First-principles data

Formula & Symmetry & Case & lab value & Functional & Remark & Result \\
\hline
FeBe3 & P4/mmm & +1.6% uniaxial strain along [110] & - & rev-vdW-DF2 & not the ground state & calculated energy gap 0.00 eV \\
titanium(IV) selenide & Pbcn, #60 & -0.8% equibiaxial strain in (001) & unstrained TiSe2 (hexagonal, P-3m1): density = 5.26 g/cm³ & r²SCAN & - & lattice constant a 5.681 Å; lattice parameter b 7.323 Å; c-axis lattice parameter 6.301 Å; calculated density 5.214 g/cm3; mean distance to the closest neighbouring atom 2.463 Å; smallest first-neighbour distance of titanium 2.463 Å \\
CaP4 & P21/c & - & - & PET-OMAD-S (machine-learned potential) & - & enthalpy of formation -0.50 eV/atom \\
BaAsSi & P$\bar{6}$m2, #187 & - & - & AM05 & - & enthalpy of formation -0.54 eV/atom \\
Mg$_2$Pd$_2$Zn & Immm, #71 & - & - & HSE & - & Θ$_D$ (elastic) 282.3 K \\
MnCo$_2$Sn & Fm$\bar{3}$m, #225 & uniaxial [110] strain of +3% & unstrained MnCo2Sn (Fm-3m): volume = 13.57 Å³/atom (diffraction) & SevenNet-l3i5 (machine-learned potential) & - & volume 13.5 Å^3/atom \\
Cd$_2$ZnSTe$_2$ & Cm, #8 & - & - & TASK & - & calculated energy gap 1.99 eV \\
Ba$_4$CoCuO$_6$ & C2/m, #12 & - & - & GGA-PBEsol & - & isotropic Poisson ratio (VRH) 0.320; v$_L$ (polycrystal) 4.524 km/s; transverse wave speed c$_T$ in a polycrystalline solid 2.326 km/s; Θ$_D$ (elastic) 302.6 K \\